DFT results

Within r²SCAN+rVV10, rhombohedral TlLuSe₂ (R3̄m, rhombohedral) is found to have a cell volume per atom of 28 Å^3/atom.

rhombohedral Ni₃Fe₂Te₂O₁₂ (R3, rhombohedral) was studied in DFT (r2SCAN), where its cell volume per atom equals 10 Å^3/atom.

Within r²SCAN+rVV10, monoclinic La₃CO₂I₃ (C2/m, monoclinic) is found to have a cell volume per atom of 27 Å^3/atom.

LaNi2 (P6/mmm) was studied in DFT-PBE, where its cell volume per atom equals 19 Å^3/atom. Experimentally, LaNi2 (Fd-3m) has a volume of 16.29 Å³/atom (diffraction).

As2O3 (C2) was studied in r²SCAN+D4, where its cell volume per atom equals 17 Å^3/atom. In the lab, As2O3 (P21/c) shows a volume of 15.30 Å³/atom (diffraction).

Within r²SCAN+rVV10, rhombohedral BiAu₃I₆ (R3, rhombohedral) is found to have a cell volume per atom of 37 Å^3/atom.

Within DFT (r2SCAN), monoclinic NaCuO₂ (C2/m, monoclinic) is found to have a cell volume per atom of 11 Å^3/atom. When NaCuO2 (C2/m) is measured, the volume is 11.44 Å³/atom (diffraction).

Within DFT (r2SCAN), BaMnSb2 (P4/nmm) is found to have a cell volume per atom of 31 Å^3/atom. In the lab, BaMnSb2 (I4/mmm) shows a volume of 31.22 Å³/atom (diffraction).

Within DFT (r2SCAN), hexagonal SrAlBO₄ (P6₃, hexagonal) is found to have a cell volume per atom of 12 Å^3/atom.

Within DFT (r2SCAN), Ti3MnOs3Ir (R-3m) is found to have a cell volume per atom of 14 Å^3/atom.

orthorhombic Li₂CaTa₂O₇ (Cmcm, orthorhombic) was studied in DFT (r2SCAN), where its cell volume per atom equals 11 Å^3/atom.

Within DFT-PBE, tetragonal ScMoF₆ (P4/mbm, tetragonal) is found to have a cell volume per atom of 17 Å^3/atom.

Within DFT-PBE, tetragonal CaW₇Ir₂ (P4/mmm, tetragonal) is found to have a cell volume per atom of 17 Å^3/atom.

GdGaWO6 (P-1) was studied in DFT (r2SCAN), where its cell volume per atom equals 12 Å^3/atom.

orthorhombic K₃Na₂Mn₃F₁₂ (Pmm2, orthorhombic) was studied in r²SCAN+U, where its cell volume per atom equals 14 Å^3/atom.

tetragonal TaW₃Ni (P4/nmm, tetragonal) was studied in DFT-PBE, where its cell volume per atom equals 15 Å^3/atom.

Ti3Ge (Cmcm) (no spin) was studied in DFT (r2SCAN), where its cell volume per atom equals 17 Å^3/atom.

Pb6Cr2O9 (R32) was studied in DFT (r2SCAN), where its cell volume per atom equals 17 Å^3/atom.

Within DFT (r2SCAN), tetragonal ThRhGe₃ (I4mm, tetragonal) is found to have a cell volume per atom of 19 Å^3/atom.

tetragonal K₂TlTaS₄ (I4̄2m, tetragonal) was studied in r²SCAN+rVV10, where its cell volume per atom equals 28 Å^3/atom.

Within r²SCAN+D3, I (I4/mmm) is found to have a cell volume per atom of 47 Å^3/atom. Experiment gives I (Cmce) a volume of 42.63 Å³/atom (diffraction).

rhombohedral La₂Fe₃Co₂Ni₁₂ (R3̄m, rhombohedral) was studied in DFT (r2SCAN), where its cell volume per atom equals 13 Å^3/atom.

hexagonal Cr₂VO₇ (P6₃, hexagonal) was studied in r²SCAN+U, where its cell volume per atom equals 16 Å^3/atom.

rhombohedral La₆Al₂As₇ (R3̄, rhombohedral) was studied in DFT-PBE, where its cell volume per atom equals 28 Å^3/atom.

orthorhombic BaAg₂SnS₄ (I222, orthorhombic) was studied in DFT (r2SCAN), where its cell volume per atom equals 25 Å^3/atom. Experimentally, it has a volume of 24.78 Å³/atom (diffraction).

Ba2CrF6 (P-1) was studied in r²SCAN+U, where its cell volume per atom equals 16 Å^3/atom.

Within r²SCAN+U, rhombohedral Ba₂NiTaO₆ (R3̄m, rhombohedral) is found to have a cell volume per atom of 14 Å^3/atom.

Within r²SCAN+rVV10, monoclinic Y₂OCl₄ (P2₁/m, monoclinic) is found to have a cell volume per atom of 21 Å^3/atom.

LaLu3TeSe5 (P1) was studied in optB86b-vdW, where its cell volume per atom equals 29 Å^3/atom.

Fe2NiGa (P4/nmm) was studied in DFT-PBE, where its cell volume per atom equals 12 Å^3/atom. As measured, Fe2NiGa (Fm-3m) has a volume of 12.07 Å³/atom (diffraction).

VPtBe (P63/mmc) (no spin) was studied in DFT (r2SCAN), where its cell volume per atom equals 12 Å^3/atom.

triclinic NaFe₄Nb₃O₁₂ (P1, triclinic) was studied in r²SCAN+U, where its cell volume per atom equals 13 Å^3/atom.